{"formula": "tetragonal Cs₂HgO₂", "sg": "I4/mmm", "case": "ε_biax = +2% in the (001) plane, all other strains zero", "xc": "RPBE", "computed min. direct gap [eV]": 2.224}
{"formula": "Nb2C", "sg": "P-3m1", "case": "at 6 GPa", "xc": "PBE", "near-Fermi-level density of states (DOS, window half-width ≈ 0.2 eV) [states/eV per atom]": 0.458, "average Fermi velocity [10⁵ m/s]": 3.019, "Drude plasma frequency for light polarized in the basal plane [eV]": 3.076, "directionally averaged resistivity–mean free path product [10⁻¹⁶ Ω m²]": 20.60, "resistivity–mean free path product in the basal plane [10⁻¹⁶ Ω m²]": 20.78, "ρ0λ along c [10⁻¹⁶ Ω m²]": 20.25}
{"formula": "orthorhombic PdSeS", "sg": "Pca2₁", "case": "under biaxial strain of +0.75% in the (001) plane", "xc": "rVV10", "strain energy per atom [meV/atom]": 0.874, "average in-plane stress (tensile positive) [GPa]": 0.862}
{"formula": "tetragonal WS₃", "sg": "P4/nmm", "xc": "r2SCAN", "remark": "doubtful: it relaxed to a cell whose proportions differ from the given one's by over 8%", "cell volume per atom [A^3/atom]": 30}
{"formula": "monoclinic KFeS₂", "sg": "C2", "case": "in the KFeSe₂ lattice", "xc": "PBEsol", "maximum local spin moment [Bohr magnetons]": 2.746, "experiment": "unstrained KFeS2 (phase not stated): ordered moment 2.37 μB (single crystal, for Fe, 77 K, neutron diffraction)"}
{"formula": "orthorhombic ReB₂", "sg": "Pmmn", "xc": "PET-OMat-S (machine-learned potential)", "cell volume per atom [A^3/atom]": 9, "experiment": "ReB2 (P63/mmc): volume 9.08 Å³/atom (diffraction)"}
{"formula": "Au2CuInSn4", "sg": "P2/m", "case": "+2.25% uniaxial strain along [100]", "xc": "PBEsol", "cell volume per atom [A^3/atom]": 23}
{"formula": "Sr2Pd5Cd5", "sg": "P-6m2", "xc": "rSCAN", "near-Fermi-level density of states (DOS, window half-width ≈ 0.4 eV) [states/eV per atom]": 0.387}
{"formula": "MgZn2O3", "sg": "Imm2", "case": "+0.8% biaxial strain in the (001) plane", "xc": "rigid-ion Morse (force field)", "strain energy per atom [meV/atom]": 0.338, "average in-plane stress (tensile positive) [GPa]": 0.546}
{"formula": "tetragonal PbTiO3", "sg": "P4mm", "case": "-1% biaxial strain in the (001) plane", "xc": "PBEsol", "lattice constant a [Å]": 3.836, "theoretical density [g/cc]": 7.879, "avg. NN distance rNN [Å]": 1.988, "minimum first-shell coordination distance d_min of Pb [Å]": 2.490, "maximum distance from Pb to its first-shell neighbors [Å]": 2.774, "out-of-plane strain ε⊥ for the (001) orientation [%]": 3.596, "experiment": "unstrained PbTiO3 (P4mm): density 7.9 g/cm³ (single crystal); unstrained PbTiO3 (tetragonal perovskite, P4mm): a = 3.897 Å (ceramic, X-ray diffraction)"}
{"formula": "cubic Li₂CdPb", "sg": "Fm3̄m", "case": "in the Li₂MgPb lattice", "xc": "PBEsol", "avg. NN distance rNN [Å]": 2.921, "avg. NN distance at the Cd site (8 neighbors) [Å]": 2.921}
{"formula": "L11 CoPt", "sg": "R3̄m", "case": "↑↓↑↓ spin stacking of (0001) planes", "xc": "PBEsol", "cell volume per atom [A^3/atom]": 13, "experiment": "CoPt (P4/mmm): volume 13.34 Å³/atom (diffraction)"}